Computed values

Within r²SCAN, for the best-conducting or the mean polarisation, Li$_2$Hf$_3$N$_4$ (#166) is found to have a lowest plasmon energy for the most conductive or the average polarisation of 2.60 eV.

Within r²SCAN+rVV10, SnPo (Fm-3m) is found to have a net spin moment of 0.00 μ_B/atom.

NiPdO3 (R-3) (gap: own, wavelength: 496, thickness: 200) was studied in r²SCAN+U with independent particles and r²SCAN+U's gap, at long wavelengths, where its index of refraction n(λ → ∞) at the independent-particle level equals 3.25 and its long-wavelength birefringence in the independent-particle approximation equals 0.007.

Ra$_2$HfO$_4$ (#62) was studied in DFT-HSE06, where its calculated electronic band gap equals 4.67 eV.

When AlN (P63mc) is measured, the thermal conductivity is 250 W/(m K) (ceramic) and the thermal conductivity is 285 W/(m K) (295 K). zinc-blende aluminum nitride (temperature: 300, grain: 20) was studied in Boltzmann equation in PET-MAD, on a structure that the potential relaxed and DFT didn't, where its relative coherence contribution to the lattice thermal conductivity at room temperature (BTE, machine-learned potential) equals 0.64 %, its four-phonon scattering rate normalized to the total rate for heat-carrying phonons at room temperature (BTE with MLP force constants) equals 2.3 %, its MFP below which phonons contribute 50% of κ$_{lat}$ at room temperature (ML potential, BTE) equals 152.3 nm, its κ$_{lat}$ (a axis, 300 K, MLIP-BTE) equals 291.24 W/(m·K), its κ$_L$ along b at room temperature (BTE, MLIP) equals 291.24 W/(m·K) and its c-axis lattice thermal conductivity at room temperature from the Boltzmann transport equation with a machine-learned potential equals 291.24 W/(m·K).

Within r²SCAN's bands fitted to HSE06's (with spin-orbit coupling), Rb$_2$CuScCl$_6$ (#225) (temperature: 300, bands: hse06, carriers: electrons, doping: 19) is found to have a band-gap energy of the bands employed, from HSE06 with spin-orbit coupling (SOC) of 3.72 eV.

Within DFT-r2SCAN, the (31-1) surface of Zr6Ti2Re (C2/m) is found to have an electron work function of 3.85 eV.

HfAs2S2 (R-3m) was studied in r²SCAN+rVV10, where its energy relative to competing phases equals 7 meV per atom.

Sr$_2$LaY$_2$Se$_4$I$_2$ (#107) was studied in r²SCAN+rVV10, where its enthalpy of formation equals -2.02 eV atom⁻¹.

Within DFT-r2SCAN, Ba$_5$Pd$_4$S(001) surface (#115) is found to have an electron work function of 2.06 eV.

MnNb2O6 (P42/mnm) was studied in r²SCAN+U, where its highest magnetic moment on any atom equals 4.16 μB, its volume magnetization μ$_{0M}$ equals 0.00 T and its energy gain of the FM state over the most stable alternative spin configuration equals -7 meV per magnetic atom.

When Sr2VO4 (I4/mmm) is measured, the volume is 13.22 Å³/atom (diffraction). alpha-Sr$_2$VO$_4$ was studied in SCAN, where its V/N equals 12.9 Å³ per atom.

Within anisotropic Eliashberg theory in r²SCAN, Ti$_4$SiN$_3$ (#164) is found to have a r2SCAN superconducting critical temperature from the anisotropic Eliashberg equations of 4.2 K.

Sc3ZnAl7Ge (Cmcm) was studied in DFT-r2SCAN, where its Drude plasma frequency calculated with r2SCAN equals 3.96 eV, its electrical resistivity of a square nanowire 8 nm wide at room temperature (r2SCAN) equals 29.5 uOhm cm, its r2SCAN electron-phonon resistivity at 77 K in the Ziman approximation equals 2.53 uOhm cm, its Drude relaxation time at room temperature (r2SCAN) equals 14.0 fs, its phonon-limited temperature coefficient of resistivity α (r2SCAN, 300 K) equals 0.387 % per K and its ratio of the largest to the smallest principal resistivity calculated with r2SCAN equals 5.49.

Within Boltzmann equation in PET-MAD, on a structure that the potential relaxed and DFT didn't, Bi2Se2O9 (P41212) (temperature: 300) is found to have a mode-averaged relative phonon linewidth ⟨Γ/ω⟩ (MLFF + BTE, 300 K) of 21.40 %.

Within at 0 K, r²SCAN+rVV10, CaSbS$_2$F (#29) is found to have a largest clamped electro-optic coefficient of 40.02 pm/V, a highest clamped EO figure of merit n³r of 1493.3 pm/V and a maximum clamped electro-optic figure of merit n³r/ε (ε along the field) of 59.42 pm/V.

Within DFT-HSE06, Ag$_2$MgO$_4$ (#88) is found to have a calculated electronic band gap of 2.36 eV.

Within full matrix elements in PBEsol, on HSE06's bands, ordered AlAs$_{0.2}$P$_{0.8}$ (#82) (carriers: electrons) is found to have a full-matrix-element electron mobility of 600 cm²/Vs.

TlNi$_2$O$_4$ (#227) was studied in DFT-r2SCAN, where its V/N equals 11.4 Å³ per atom.

Within r²SCAN, of the electrons alone, at long wavelengths, Ca4Ta2O9 (P-3c1) is found to have a birefringence δ of 0.031 and a RI of 1.907.

Within DFT-r2SCAN, LiPdAs (#194) is found to have an enthalpy of formation of -0.56 eV atom⁻¹.

As measured, Y2Si2O7 (P21/c) has a density of 4.04 g/cm³ (γ, theoretical density). γ-Y2Si2O7 (P21/c) was studied in DFT-r2SCAN, where its crystallographic density D$_x$ equals 4.05 g/cm^3, its energy relative to competing phases equals -22 meV per atom and its E$_{coh}$ per atom equals 6.89 eV atom⁻¹.

Within QSGW, 1T-hafnium disulfide (#164) is found to have a minimum direct band gap (QSGW) of 3.19 eV.

AcP (Fm-3m) (temperature: 600, bands: hse06, carriers: electrons, doping: 19) was studied in perturbation theory (r²SCAN), where its optical dielectric constant (AMSET input) equals 13.6.

Within r²SCAN+rVV10, BaNb2O4 (Pmmn) is found to have an enthalpy of formation of -2.90 eV atom⁻¹.

Ba$_2$Pd (#227) was studied in DFT-r2SCAN, where its V/N equals 46.2 Å³ per atom.

MgCdZn2Te4 (I-42m) was studied in r²SCAN+rVV10, where its net spin moment equals 0.00 μ_B/atom.

Within AMSET without the carriers' screening of phonons (r²SCAN's bands fitted to HSE06's, with spin-orbit coupling), PbSnGeTe3 (Cm) (temperature: 600, bands: hse06, carriers: holes, doping: 19) is found to have a 1/τ$_{POP}$ (holes, pure crystal, 600 K) of 63.1 per ps and a thermoelectric power from AMSET for 10¹⁹ holes/cm³ at 600 K of 314 μV/K.

Ba$_2$Ta$_6$Nb$_9$O$_{32}$ (#148) was studied in DFT-r2SCAN (remark: the magnetic order is undecided), where its net spin moment equals 0.02 μ_B/atom.

Y$_2$HfO$_5$ (#63) was studied in Boltzmann equation in r²SCAN, where its off-diagonal share of the lattice thermal conductivity at room temperature from r2SCAN Boltzmann transport equals 3.35 %, its ratio of κ$_L$ in the most conductive direction to that in the least conductive at room temperature (Boltzmann transport, r²SCAN) equals 1.60, its κ$_{lat}$ along the lowest-conductivity axis (T = 300 K, BTE, r²SCAN) equals 7.32 W/(m·K), its average phonon linewidth-to-frequency ratio at room temperature from the Boltzmann transport equation with r2SCAN equals 1.69 % and its orientation-averaged phonon thermal conductivity at room temperature from r²SCAN Boltzmann transport calculations equals 10.11 W/(m·K).

BaAgInTe$_2$ (#160) was studied in DFT-r2SCAN, where its enthalpy of formation equals -0.93 eV atom⁻¹.

Within DFT-r2SCAN, PdPtS$_2$(101) surface (#47) is found to have a γ$_{surf}$ of 0.70 J/m².